| Crystal | Space group | Theory | Remark | Result | experiment |
|---|---|---|---|---|---|
| high-pressure delta-vanadium pentoxide | - | GW (G₀W₀@r2SCAN) | - | theoretical band gap 2.46 eV | V2O5 (orthorhombic, Pmmn): optical gap 2.2 eV (single crystal, optical absorption edge) |
| PbGe3TeSe3 | No. 221 | r2SCAN+rVV10 | - | density 6.56 g/cm³; energy above competing phases 116 meV/atom; cohesive energy 3.43 eV/atom; states at Fermi level 0.02 per eV per atom | - |
| CrV3O8 | No. 2 | r2SCAN+U | - | volume 11.4 Å³/atom | - |
| klockmannite copper(II) selenide | - | r2SCAN+rVV10 | - | volume 19.6 Å³/atom | volume 19.31 Å³/atom (diffraction) |
| ZrFeAl4 | No. 63 | r2SCAN | - | shear modulus 64 GPa; Young's modulus 162 GPa | - |
| Zn2O(CN2) | No. 156 | r2SCAN+rVV10 | - | formation energy -0.61 eV/atom | - |
| Mg5Mo2O8 | No. 139 | r2SCAN+U | - | theoretical band gap 2.81 eV | - |
| MgReN3 | No. 4 | r2SCAN | - | volume 17.7 Å³/atom | - |
| Zn7Fe2O10 | R3m | r2SCAN+U | - | theoretical least direct gap 1.76 eV | - |
| MnScAlO4 | R3m | r2SCAN+U | - | shear modulus 58 GPa; Young's modulus 157 GPa | - |
| FeCo4Ga | C2/m | r2SCAN | - | bulk modulus 181 GPa | - |
| YFeGe | P4/nmm | r2SCAN | the magnetic order is undecided | largest atomic moment 3.03 μB; magnetisation 0.56 T; size of the spin polarisation at Fermi level 70 %; lead of parallel spins over the best other order 2 meV per magnetic atom | - |